DFT results

## AlN (Fm-3m), +2.4% biaxial strain in the (001) plane
SCAN+rVV10 results
theoretical energy band gap: 4.92 eV
observed: unstrained AlN (phase not stated): band gap = 6.2 eV (298 K, second group's measurement, ±0.1 eV, optical absorption)

## WInO4 (Cmmm), +2% biaxial strain in the (001) plane
MS-PBEl results
average DOS within approximately ±0.2 eV of the Fermi level: 0.197 states/eV per atom
strain energy per atom: 8.404 meV per atom
mean in-plane stress σ_∥ (positive = tensile): 5.771 GPa

## ordered Na0.5Li0.5O (P63/mmc)
SevenNet-0 (machine-learned potential) results
remark: without LO-TO splitting
top zone-centre optical mode: 765 cm-1

## Co2FeMn (P4/mmm)
PBEsol+SOC results
remark: doubtful: it includes the strain energy of another functional's geometry
E_mix (ref. CoFe and CoMn, both Pm-3m): -6.126 meV per atom

## K2VI3F (Immm)
MS1 results
theoretical energy band gap: 1.24 eV

## LaNRu2Si2 (I4/mmm)
HSE06 hybrid DFT results
lowest optical phonon frequency at Γ (imaginary shown as negative): 52.54 cm-1

## Co2IrNi (F222)
PET-OMat-S (machine-learned potential) results
atomic volume: 11.9 Å³ per atom

## CaS2Y (R-3m)
rev-vdW-DF2 results
formation energy per atom: -2.30 eV/atom

## ordered Si0.5Ge0.5 (P3m1), at 1.5 GPa
DFT (PBEsol) results
lowest optical phonon frequency at Γ (imaginary shown as negative): 56.37 cm-1

## BiBr5IInRb2 (P1)
MS-B86bl results
remark: doubtful: it includes the strain energy of another functional's geometry
formation energy per atom: -1.10 eV/atom

## MgNi4Zr (F-43m)
AM05 results
theoretical energy band gap: 0.00 eV

## ordered Cs0.5K0.5MgSb0.25As0.75 (I4mm), -0.75% biaxial strain in the (001) plane
r2SCAN meta-GGA results
remark: without LO-TO splitting
top zone-centre optical mode: 319 cm-1

## InYScAl (F-43m)
HISS results
bulk modulus: 69 GPa

## Zr2AuGa (P4/mmm)
AM05 results
atomic volume: 18.5 Å³ per atom

## Sn2Sr (I41/amd)
r2SCAN meta-GGA results
theoretical energy band gap: 0.00 eV

## PtNiS4 (C2/m)
r2SCAN+D3(BJ) results
atomic volume: 17.0 Å³ per atom

## Ba3Bi2Se6 (R-3m)
LAK results
conduction-band effective mass: 0.42 m0

## ordered MoSi0.5Ge0.5 (P2/m)
DFT (PBEsol) results
atomic volume: 14.7 Å³ per atom

## Ge3S5Se (Cm), +2% biaxial strain in the (001) plane
r2SCAN+rVV10 results
lowest optical phonon frequency at Γ (imaginary shown as negative): 76.28 cm-1

## As3Ca (C2/m)
PET-MAD-S 1.6 (machine-learned potential) results
atomic volume: 23.3 Å³ per atom
observed: As3Ca (P-1): volume = 22.86 Å³/atom (diffraction)

## Fe4HfSi3 (P4/mmm), -3% biaxial strain in the (001) plane
r2SCAN meta-GGA results
relative change in the (001) interplanar spacing: 2.660 %

## SrCuAs (P-6m2)
PET-OMat-S (machine-learned potential) results
atomic volume: 22.9 Å³ per atom

## ReS5TeW2 (Cm)
r2SCAN+D3(BJ) results
average DOS within approximately ±0.4 eV of the Fermi level: 0.310 states/eV per atom
maximum zone-centre vibrational frequency of the computational cell: 411.4 cm-1

## BaSrAuAg (F-43m)
WC results
formation energy per atom: -0.40 eV/atom

## InSe (Pnnm)
PET-OMat-S (machine-learned potential) results
formation energy per atom: -0.49 eV/atom
observed: InSe (phase not stated): formation enthalpy = -120 kJ/mol

## ordered Cd0.75Mg0.25S0.5Te0.5 (R3m)
DFT (PBEsol) results
remark: doubtful
direction-averaged lattice contribution to the thermal conductivity at 300 K: 3.015 W/(m·K)
Tr(κ_L)/3 at 300 K with zero isotopic mass variance: 3.070 W/(m·K)

## I2O2Sn3 (C2/m)
HSE06 hybrid DFT results
theoretical lowest direct band-gap energy E_dir: 1.566 eV

## Cs2SeI4 (I4/mmm)
DFT-LDA results
atomic volume: 45.4 Å³ per atom

## Ga4HgSb4Te (R3m), +2% uniaxial strain along [11-20]
DFT (PBEsol) results
atomic volume: 29.9 Å³ per atom

## ordered BeS0.2Te0.8 (Imm2)
MACE-MPA-0 (machine-learned potential) results
formation energy per atom: -0.46 eV/atom

## ClLi4N (R-3m), -1% biaxial strain in the (0001) plane
DFT (PBEsol) results
remark: without LO-TO splitting
top zone-centre optical mode: 614 cm-1

## 4H-CSi, at 5 GPa
r2SCAN meta-GGA results
remark: without LO-TO splitting
top zone-centre optical mode: 949 cm-1
observed: CSi (3-layer polytype, F-43m) at ambient pressure: highest zone-centre phonon = 795 cm⁻¹ (Raman)